Simulation summary

Ge [Cmcm] | CHGNet 0.3.0 (machine-learned potential) | V/N: 25.8 Å³ per atom; vs observed: Ge (Fd-3m): volume = 22.63 Å³/atom (diffraction)
Li$_{2}$Sn$_{2}$O$_{5}$ (lithium tin oxide) [Ccc2, No. 37], +0.5% uniaxial strain parallel to [010] | MACE-MPA-0 (machine-learned potential) | V/N: 15.7 Å³ per atom
ScAl3C3 [P63/mmc], +0.5% uniaxial strain along [0001] | r²SCAN | V/N: 11.6 Å³ per atom; vs observed: unstrained ScAl3C3 (P63/mmc): volume = 11.68 Å³/atom (diffraction)
TaNbN$_{2}$ (tantalum niobium nitride) [P$\bar{6}$m2, No. 187], under 3 GPa pressure | PBEsol | V/N: 10.4 Å³ per atom
Hf$_{3}$Ti$_{3}$C$_{4}$ (hafnium titanium carbide) [P3m1, No. 156], under 8 GPa pressure | PET-OMAD-S (machine-learned potential) | V/N: 13.0 Å³ per atom
AuCu3Sn4 [C2], +1% biaxial strain in the (001) plane | r²SCAN | V/N: 19.9 Å³ per atom
MoNbN$_{2}$ (molybdenum niobium nitride) [P$\bar{6}$m2, No. 187] | PBE | V/N: 10.4 Å³ per atom
HfSe2 [Pa-3] | rev-vdW-DF2 | V/N: 23.6 Å³ per atom
WMo$_{2}$Si$_{6}$ (tungsten molybdenum silicide) [C222, No. 21] | PET-MAD-S 1.6 (machine-learned potential) | V/N: 13.3 Å³ per atom
Ir-Al compound Ir$_{2}$Al$_{9}$ [P2$_{1}$/c, No. 14] | PBE | V/N: 16.4 Å³ per atom; vs observed: volume = 16.23 Å³/atom (diffraction)
InBSb$_{2}$ [P$\bar{4}$m2, No. 115] | PBEsol | V/N: 25.4 Å³ per atom
TaP (tantalum phosphide) [I4$_{1}$md, No. 109], -4.5% uniaxial strain parallel to [100] | PBE | V/N: 15.6 Å³ per atom
Mg-Ta compound Mg$_{7}$Ta [Fm$\bar{3}$m, No. 225], +1% uniaxial strain parallel to [001] | EAM (force field) | V/N: 21.9 Å³ per atom
Cu$_{3}$NbSe$_{3}$S [R3m, No. 160], (11$\bar{2}$0) plane strained biaxially by +1% | PET-MAD-S 1.6 (machine-learned potential) | V/N: 22.5 Å³ per atom
CdSn4S5 [I4/mmm] | MACE-MPA-0 (machine-learned potential) | V/N: 25.9 Å³ per atom
Co-Ni-Al compound CoNi$_{3}$Al$_{4}$ [P4/mmm, No. 123] | EAM (force field) | V/N: 13.3 Å³ per atom